Calculations on NbWMo (space group I4mm) with r2SCAN meta-GGA yield a phonon-limited basal-plane resistivity at 300 K of 3.615 uOhm cm, a c-axis resistivity due to electron-phonon scattering at 300 K of 4.589 uOhm cm, a total EPC strength λ of 0.185 and an electronic mean free path at T = 300 K of 25.20 nm. With r2SCAN meta-GGA, we obtain for NbMoRuC (space group P-6m2) an a-axis length of 3.025 angstrom, a c of 13.44 angstrom, a mass per unit volume of 9.415 g/cc and an average nearest-neighbor distance of 2.283 angstrom. With B3PW91, we obtain for alpha-GeTe (space group R3m) a computed bandgap energy of 1.11 eV. Experiment gives it an optical gap of 0.8 eV (crystalline, approximate absorption edge, probably Burstein-shifted above the true gap). With DFT (PBEsol), we obtain for A15 V3Ge a V/N of 13.0 Å³/atom. As measured, V3Ge (Pm-3n) has a volume of 13.48 Å³/atom (diffraction). Calculations on CaCd2P2 (space group P-3m1) with PET-OMAD-S (machine-learned potential) yield a κ_l,avg (300 K) of 3.132 W/(m K), an in-plane (⊥ c) lattice thermal conductivity at 300 K of 3.332 W/(m K), a c-axis phonon thermal conductivity κ_ph at T = 300 K of 2.733 W/(m K) and an average κ_L at 300 K (isotopically pure) of 3.174 W/(m K). With SevenNet-0 (machine-learned potential), we obtain for GaAlN2 (space group P3m1) (+2% biaxial strain in the (11-20) plane) an energy relative to the unstrained structure of 9.613 meV/atom and an average in-plane normal stress (+ tensile, − compressive) of 6.831 GPa. With r2SCAN meta-GGA, we obtain for PdTe2 (space group P-3m1) (-3% uniaxial strain along [11-20]) an electronic DOS in a window of about ±0.2 eV centered on the Fermi energy of 0.457 states/eV per atom, a mean Fermi speed of 6.696 10⁵ m/s, an unscreened plasma energy averaged over polarisation directions of 5.370 eV, a product of resistivity and electron mean free path, averaged over directions of 13.84 10⁻¹⁶ Ω m², an energy relative to the unstrained structure of 5.700 meV/atom and a uniaxial stress (+ tensile, − compressive) of -2.398 GPa. Experiment gives PdTe2 (P-3m1) a plasma energy of 4.5 eV (roughly, in the basal plane, at a low temperature, from the optical conductivity's spectral weight, on a single crystal). Calculations on Mg2Si (space group Fm-3m) with PET-OMAD-S (machine-learned potential) yield a V/N of 21.1 Å³/atom. When Mg2Si (Fm-3m) is measured, the volume is 21.34 Å³/atom (diffraction). Calculations on rock-salt CdS with r2SCAN meta-GGA yield a computed bandgap energy of 0.73 eV. In the lab, CdS (phase not stated) shows a band gap of 2.4 eV (direct, bulk). Calculations on ZrN (space group P6_3/mmc) with PET-OMat-S (machine-learned potential) (remark: without LO-TO splitting) yield a highest Γ-point phonon frequency of 617 1/cm. Calculations on dolomite CaMgC2O6 (space group R-3) with r2SCAN meta-GGA (remark: doubtful) yield a hole effective mass (harmonic mean over directions) of 4.113 m0. With r2SCAN meta-GGA, we obtain for rock-salt YN a V/N of 14.6 Å³/atom. When YN (Fm-3m) is measured, the volume is 14.50 Å³/atom (diffraction).